HfZrV2Si2 [I4mm] by PET-MAD-S 1.6 (machine-learned potential) -> volume 16.1 Å³/atom
Hg2SnSiAs4 [I-4], +1% biaxial strain parallel to (001) by DFT-LDA -> volume 25.6 Å³/atom
MnCoPtNi [Pmmm], +1.5% biaxial strain parallel to (001) by DFT (PBEsol) -> volume 12.1 Å³/atom
NaLi2Ta3O6 [Cm] by PET-OMAD-S (machine-learned potential) -> volume 10.1 Å³/atom
half-Heusler ScAuSn, under an applied pressure of 3 GPa by PET-OMAD-S (machine-learned potential) -> volume 21.4 Å³/atom; vs lab value: ScAuSn (F-43m) at ambient pressure: volume 22.04 Å³/atom (diffraction)
Mg3Cd3S4Se2 [P4mm] by DFT (PBEsol) -> volume 19.5 Å³/atom
Y3ZnCd2In6 [C2/m] by HSE06 hybrid DFT -> volume 23.6 Å³/atom
Ga4NP2Bi [Pmm2] by HISS+SOC -> volume 19.8 Å³/atom
AlBN2 [R3m] by LAK -> volume 8.3 Å³/atom
CsRbTe [P4/nmm] by DFT (PBEsol) -> volume 53.3 Å³/atom
CdZnGa6 [P4/mmm] by PET-OMat-S (machine-learned potential) -> volume 19.2 Å³/atom
GeSn2Se2Te [P3m1] by PET-OMAD-S (machine-learned potential) -> volume 26.3 Å³/atom
Ra4TeSeF4 [Cmmm] by DFT (PBEsol) -> volume 26.9 Å³/atom
GaAlO3 [P21/m] by r2SCAN meta-GGA -> volume 10.6 Å³/atom
Mo2Ge [P-31m] by DFT-LDA (remark: doubtful: it relaxed to a cell whose proportions differ from the given one's by over 8%) -> volume 17.9 Å³/atom
MnP-type NiSi [Pnma] by r2SCAN+rVV10 -> volume 11.8 Å³/atom; vs lab value: volume 12.10 Å³/atom (diffraction)
Nb2Au3 [Immm] by vdW-DF2 -> volume 19.4 Å³/atom
Pb2SiGe3 [P3m1] by optB88-vdW -> volume 29.7 Å³/atom
HfMo2O8 [P-3m1], -2.4% biaxial strain parallel to (0001) by vdW-DF2 -> volume 17.2 Å³/atom
InGa2BSb4 [Pm], +3% biaxial strain in the (001) plane by r2SCAN meta-GGA -> volume 28.8 Å³/atom
SrMg6In2 [P4/mmm] by SCAN -> volume 25.5 Å³/atom
Ta3TiC2 [Pm] by PET-OMAD-S (machine-learned potential) -> volume 13.4 Å³/atom
Mg3SSe2 [Immm], +1% biaxial strain in the (001) plane by DFT (PBEsol) -> volume 19.5 Å³/atom
Zr2ZnAl [P4/mmm] by MACE-MPA-0 (machine-learned potential) -> volume 19.0 Å³/atom
TlSrSCl [R3m] by DFT-LDA -> volume 28.3 Å³/atom
CaC2-II by DFT-LDA -> volume 14.9 Å³/atom; vs lab value: CaC2 (P-1): volume 16.32 Å³/atom (diffraction)
Hf2Te [I4/mmm] by DFT (PBEsol) -> volume 21.2 Å³/atom
Ge3P4 [Fd-3m] by r2SCAN meta-GGA -> volume 19.3 Å³/atom
CrB-type YGe by SevenNet-0 (machine-learned potential) -> volume 23.1 Å³/atom
AuSn [P-6m2] by N12 -> volume 24.1 Å³/atom; vs lab value: AuSn (P63/mmc): volume 22.35 Å³/atom (diffraction)
MgTa3C [Pm-3m] by TM -> volume 15.9 Å³/atom
SrAgZn2Al [Imm2] by DFT (PBEsol) -> volume 20.5 Å³/atom